Simulation summary

white tin (elemental tin), uniaxial strain ∥ [100]: -1.2%; HSE12s (remark: without LO-TO splitting); top zone-centre optical mode 133 cm^-1 [measured: unstrained Sn (β-Sn, I41/amd): highest zone-centre phonon = 132.5 cm⁻¹ (Γ5 mode, neutron scattering)]
Sn₃GeO₈ in Pmmm; PET-OMAD-S (machine-learned potential) (remark: without LO-TO splitting); top zone-centre optical mode 785 cm^-1
Y₂ZrO₃ in I4/mmm, at the lattice parameters of Y₂ZrN₃; DFT-HSE06 (remark: without LO-TO splitting); top zone-centre optical mode 470 cm^-1
ZrTi₃N₂S₂ in P3m1; DFT-PBEsol (remark: without LO-TO splitting); top zone-centre optical mode 578 cm^-1
Sc₃Ru₂Cu in Cmmm; PET-OMat-S (machine-learned potential) (remark: without LO-TO splitting); top zone-centre optical mode 248 cm^-1
La₄IrZn₃ in P4/mmm; DFT-PBEsol (remark: without LO-TO splitting); top zone-centre optical mode 155 cm^-1
CaMgSi in F-43m; DFT-r2SCAN (remark: without LO-TO splitting); top zone-centre optical mode 277 cm^-1
HfTiMnNi in P4mm, at the lattice parameters of HfTiMnRh; MACE-MPA-0 (machine-learned potential) (remark: without LO-TO splitting); top zone-centre optical mode 244 cm^-1
BaSr5Mg2Ag4 in I4/mmm; DFT-PBEsol (remark: without LO-TO splitting); top zone-centre optical mode 163 cm^-1
La₂GaAl₂Ge in P6̄m2; PET-OMat-S (machine-learned potential) (remark: without LO-TO splitting); top zone-centre optical mode 336 cm^-1
MgPd₃Pt₂ in P3̄m1; DFT-HSE06 (remark: without LO-TO splitting); top zone-centre optical mode 258 cm^-1
Cs2BiOF5 in I4mm, on the lattice of Cs2SbOF5; DFT-PBEsol (remark: without LO-TO splitting); top zone-centre optical mode 671 cm^-1
BaCuZnAl in R3m; SevenNet-0 (machine-learned potential) (remark: without LO-TO splitting); top zone-centre optical mode 256 cm^-1
Ta₃Rh in Pm3̄n; DFT-PBEsol (remark: without LO-TO splitting); top zone-centre optical mode 276 cm^-1
Cd₂MnS₃ in P6₃mc; DFT-r2SCAN (remark: not the ground state; without LO-TO splitting); top zone-centre optical mode 324 cm^-1
Ba2Nb2O7 in C2/m, -3% uniaxial strain along [010]; DFT-PBEsol (remark: without LO-TO splitting); top zone-centre optical mode 879 cm^-1
MoP in I41md; PET-OMat-S (machine-learned potential) (remark: without LO-TO splitting); top zone-centre optical mode 423 cm^-1 [measured: MoP (P-6m2): highest zone-centre phonon = 409 cm⁻¹ (single crystal, Raman at room temperature)]
HgHf₂Ti in P4/mmm; DFT-r2SCAN (remark: without LO-TO splitting); top zone-centre optical mode 237 cm^-1
SiGe in R3̄m; DFT-r2SCAN (remark: without LO-TO splitting); top zone-centre optical mode 490 cm^-1 [measured: Si0.5Ge0.5 (diamond-type random alloy, Fd-3m): highest zone-centre phonon = 490 cm⁻¹ (film, 300 K, Raman scattering)]
1T-MoTe2 in P-3m1; r²SCAN+rVV10 (remark: without LO-TO splitting); top zone-centre optical mode 253 cm^-1 [measured: MoTe2 (P63/mmc): highest zone-centre phonon = 290 cm⁻¹ (micro-Raman)]
PtPdAgIn in Pmmm; DFT-r2SCAN (remark: without LO-TO splitting); top zone-centre optical mode 186 cm^-1
magnesium boronitride in P4/mmm, uniaxial strain ∥ [001]: +2.4%; DFT-r2SCAN (remark: without LO-TO splitting); top zone-centre optical mode 1756 cm^-1
PtV₂S₄Se₂ in C2/m; r²SCAN+D3(BJ) (remark: without LO-TO splitting); top zone-centre optical mode 412 cm^-1
LaAlCO in P6₃mc; DFT-r2SCAN (remark: without LO-TO splitting); top zone-centre optical mode 766 cm^-1